DFT (PBEsol) gives O₃TiV (No. 148) a calculated energy gap of 0.19 eV.
HSE06@PBE gives Mg₄PbSe₅ (No. 44) a calculated minimum direct energy gap of 2.290 eV.
PBE+SOC gives Br₂GeIRb (No. 123) a heat of formation of -1.06 eV per atom.
PET-OMAD-S (machine-learned potential) predicts that rock-salt GaAs (Fm-3m) (remark: without LO-TO splitting) has a top zone-centre optical mode of 128 1/cm. When GaAs (F-43m) is measured, the highest zone-centre phonon is 269 cm⁻¹ (far-infrared ellipsometry).
DFT (PBE) predicts that MoO₆W (No. 123) (pressurized to 3 GPa) has a calculated energy gap of 0.23 eV.
HSE06 hybrid DFT predicts that SiO2 (P41212) (at 4 GPa) has a calculated energy gap of 7.83 eV. As measured, SiO2 (amorphous, fused silica) at ambient pressure has a band gap of 9.0 eV (298 K).
DFT (PBEsol) gives O₆TiV₃ (No. 146) (+1% biaxial strain in (0001), no Poisson relaxation) a DOS at the Fermi level of 0.629 states/eV per atom, an electron spin polarization in an energy window around EF of 34.07 %, a maximum site-projected spin moment of 1.269 μ_B, a strain energy of 2.961 meV atom⁻¹ and an avg. in-plane stress (+ = tension) of 4.626 GPa.
DFT (PBEsol) gives AlB2 (P6/mmm) (-4.5% biaxial strain in the (0001) plane) (remark: without LO-TO splitting) a top zone-centre optical mode of 1171 1/cm. Experiment gives unstrained AlB2 (hexagonal AlB2-type, P6/mmm) a highest zone-centre phonon of 980 cm⁻¹ (Raman scattering).